DFT results

## Fe3CoPt4 (C2/m), +0.5% uniaxial strain along [001]
DFT-PBEsol results
calculated band gap: 0.00 eV

## ordered Mo$_{0.5}$W$_{0.5}$N (P$\bar{3}$m1), [0001] axis strained uniaxially by -1.2%
DFT-PBE results
calculated band gap: 0.00 eV

## gallium sesquioxide (R3m), using the Al$_{2}$O$_{3}$ cell parameters
HSEsol results
calculated band gap: 4.89 eV
experimental value: unstrained Ga2O3 (β, monoclinic): band gap 4.8 eV (approximate)

## magnesium germanium nitride (P3m1), +2% biaxial strain parallel to (0001)
PBE0 results
calculated band gap: 1.89 eV
experimental value: MgGeN2 (Pna21): band gap 4.28 eV (film, optical transmittance)

## platinous sulfide (P4$_{2}$/mmc), +0.75% biaxial strain parallel to (001)
DFT-PBE results
calculated band gap: 0.37 eV
experimental value: PtS (tetragonal, B17, P42/mmc): band gap 0.64 eV (polycrystal, thermal gap, p-type)

## Al4PSb2As (Pmm2), at 2 GPa
B3LYP results
calculated band gap: 1.93 eV

## BiInTe$_{3}$, free-standing 2D crystal
PBE+D3(BJ) results
calculated band gap: 0.52 eV

## In$_{2}$CoF$_{4}$ (I4/mmm)
DFT-HSE06 results
calculated band gap: 2.99 eV

## zinc-blende AlAs (F-43m), -4.5% biaxial strain in the (110) plane
GW (G0W0@LDA) results
calculated band gap: 1.05 eV
experimental value: unstrained AlAs (F-43m): band gap 2.17 eV (300 K, indirect)

## tetragonal BiOI (P4/nmm)
HSE06@PBE results
calculated band gap: 2.34 eV
experimental value: band gap 1.89 eV (matlockite (PbFCl type), single crystal, indirect)

## SrSeO4 (F-43m), on the lattice of BaSeO4
HSE06@PBE results
calculated band gap: 4.72 eV

## gallium(III) antimonide (Immm)
DFT-PBE results
calculated band gap: 0.00 eV
experimental value: GaSb (zincblende, F-43m): band gap 0.81 eV (4 K)

## ordered In$_{0.5}$Ga$_{0.5}$N (Pmn2$_{1}$), [010] axis strained uniaxially by -2%
HSE06@PBE results
calculated band gap: 1.35 eV
experimental value: In0.5Ga0.5N (alloy, wurtzite, P63mc): band gap 1.75 eV (film, 295 K, optical absorption)

## FeCo (R$\bar{3}$m), using the IrCo cell parameters
TPSS results
calculated band gap: 0.00 eV
experimental value: unstrained FeCo (phase not stated): band gap 0 eV (metallic, no gap)

## TiMoS$_{4}$ (P$\bar{6}$m2)
GFN1-xTB (tight binding) results
remark: doubtful: it relaxed to a cell whose proportions differ from the given one's by over 8%
calculated band gap: 0.09 eV

## HfSnGeSiSe$_{8}$ (P2)
DFT-HSE06 results
calculated band gap: 0.00 eV